{"compound": "zincospiroffite (Zn2Te3O8)", "method": "HSE", "calculated bandgap [eV]": 4.8, "experiment": "band gap = 3.75 eV (single crystal, optical absorption)"}
{"compound": "FePd2Au", "space_group": "#123", "method": "r²SCAN", "cell volume per atom [Å3/atom]": 15}
{"compound": "KBaMg2Si2", "space_group": "P4mm", "system": "elements: metals", "method": "r²SCAN", "lowest antisite pair formation energy [eV]": -0.02}
{"compound": "MnFe4Ga (12-2)", "space_group": "#2", "method": "r²SCAN", "specific surface energy [J m⁻²]": 2.0}
{"compound": "FeCoSi", "space_group": "Pnma", "system": "j: 1.0, double counting: fixed, kelvin: 600", "method": "r2SCAN+DMFT at 600 K with J = 1 eV and a fixed double counting", "proportion of states on the magnetic ions at the poorer edge of the DMFT band gap, defined as 0 if the gap is absent or set by a broad band [%]": 0.00}
{"compound": "BaPd3Al2", "space_group": "#191", "method": "r²SCAN", "volumetric mass density [g/cc]": 7.32, "energy relative to competing phases [meV per atom]": 19, "cohesive energy per atom [eV per atom]": 4.39, "electronic DOS g(EF) [per eV per atom]": 0.26}
{"compound": "Al2SiTe", "space_group": "#33", "method": "r²SCAN", "formation energy [eV per atom]": -0.2}
{"compound": "Co2FeSi", "space_group": "Fm-3m", "system": "(110) surface, slab: large", "method": "r²SCAN", "DFT-r2SCAN adsorption energy of atomic oxygen [eV]": -0.55}
{"compound": "potassium tellurite", "space_group": "#147", "method": "derived from HSE06, and from the study of self-trapping (r2SCAN, with the carrier's self-interaction removed), with any spin-orbit correction", "calculated energy gap, corrected for any spin-orbit coupling, minus the depth of the self-trapped hole (STH) state measured from the VBM [eV]": 3.11}
{"compound": "CaV3O8", "space_group": "#11", "method": "HSE", "calculated smallest direct gap [eV]": 1.94}
{"compound": "NaCa2GeO4F", "space_group": "Pnma", "method": "HSE", "cell volume per atom [Å3/atom]": 14}
{"compound": "ordered Mg0.5Hg0.25Zn0.25Se", "space_group": "#121", "method": "r²SCAN", "volumetric mass density [g/cc]": 5.03, "energy relative to competing phases [meV per atom]": 14, "cohesive energy per atom [eV per atom]": 2.93}
{"compound": "NiIrO4", "space_group": "Cmmm", "system": "(010) surface", "method": "r²SCAN", "specific surface energy [J m⁻²]": 0.8}
{"compound": "Na2Zn2S3", "space_group": "#14", "method": "r2SCAN+rVV10", "total magnetic moment per atom [μB per atom]": 0.0}
{"compound": "Na2CdGeS4", "space_group": "Pmn21", "method": "HSE", "cell volume per atom [Å3/atom]": 25}
{"compound": "tetragonal barium tungstate (001)", "method": "r²SCAN", "semilocal EA [eV]": 2.03, "ionization potential (semilocal DFT) [eV]": 7.36}
{"compound": "Mo8Cr", "space_group": "#139", "method": "r2SCAN+rVV10", "B0 [GPa]": 254}
{"compound": "magnesium boron nitride", "space_group": "#123", "system": "substitutional Si on the N site (Si_N)", "method": "r2SCAN, against HSE06's band edges", "donor level below the CBM [eV]": 0.07, "depth of the defect's deepest level from the nearer band edge [eV]": 0.07}
{"compound": "Cu2MgSiS4", "space_group": "#31", "system": "wavelength: 589", "method": "HSE06 with independent particles, at 589 nm", "index of refraction at λ = 589 nm (HSE06, if hν is below the direct bandgap)": 2.42, "birefringence Δn at 589 nm from the HSE06 band structure (for a photon energy below the direct gap)": 0.058}
{"compound": "tetraphosphorus heptoxide (100)", "space_group": "#14", "method": "r2SCAN+rVV10", "specific surface energy [J m⁻²]": 0.2}
{"compound": "BiCuS2", "space_group": "Pnma", "system": "(013) surface", "method": "r2SCAN+rVV10", "specific surface energy [J m⁻²]": 0.5}
{"compound": "Co8Ni23Cu", "space_group": "#123", "method": "r²SCAN", "formation energy [eV per atom]": 0.0}
{"compound": "ordered Bi2Se0.5S2.5", "space_group": "#166", "system": "neutral missing Bi atom (V_Bi)", "method": "r2SCAN+rVV10", "M_tot(with vacancy) − M_tot(pristine) [Bohr magnetons]": 0.99}
{"compound": "PrScS3 (121)", "space_group": "#62", "method": "r²SCAN", "remark": "4f levels left out", "ionization energy [eV]": 6.2}